Calculated properties

DFT-r2SCAN gives FeSe2 (#205) a formation energy of -0.27 eV per atom. Measurements on FeSe2 (Pnnm) find a formation enthalpy of -109 kJ/mol (give or take 0.052, at 298 K).
DFT-r2SCAN predicts that LiTi2O4 spinel(310) has a surface energy of 1.31 J/m².
DFT-r2SCAN predicts that Ca3Mg2Hg3 (#193) has a volume of 26.4 Å³ per atom.
DFT-HSE06 predicts that MgNb3O8 (P1) has a computed least direct gap of 1.15 eV.
r²SCAN+rVV10 predicts that Ca3SnTe4 (#63) has a magnetic moment of 0.00 μB per atom.
DD-r²SCANH with spin-orbit coupling predicts that defect chalcopyrite ZnIn2Te4 has an excess of the least direct gap over the band gap by DD-r2SCANH of 0.00 eV.
r²SCAN+rVV10 predicts that SrLaAgTe3 (Pnma) (temperature: 300) has a lattice thermal conductivity in its best direction at 300 K by the Boltzmann equation in r2SCAN of 1.47 W/(m K), a mean lattice thermal conductivity with one isotope of each element at 300 K by the Boltzmann equation in r2SCAN of 1.05 W/(m K), a share of the heat-carrying phonons' scattering that is by four-phonon collisions at 300 K by the Boltzmann equation in r2SCAN of 9.0 %, a free path beyond which half of the heat is carried at 300 K by the Boltzmann equation in r2SCAN of 17.5 nm, a lattice thermal conductivity along a at 300 K by the Boltzmann equation in r2SCAN of 0.94 W/(m K) and a lattice thermal conductivity along b at 300 K by the Boltzmann equation in r2SCAN of 1.47 W/(m K).
r²SCAN, Reuss's bound at 300 K gives LiNi3 (#221) a Reuss bulk modulus at 300 K by r2SCAN of 137.2 GPa.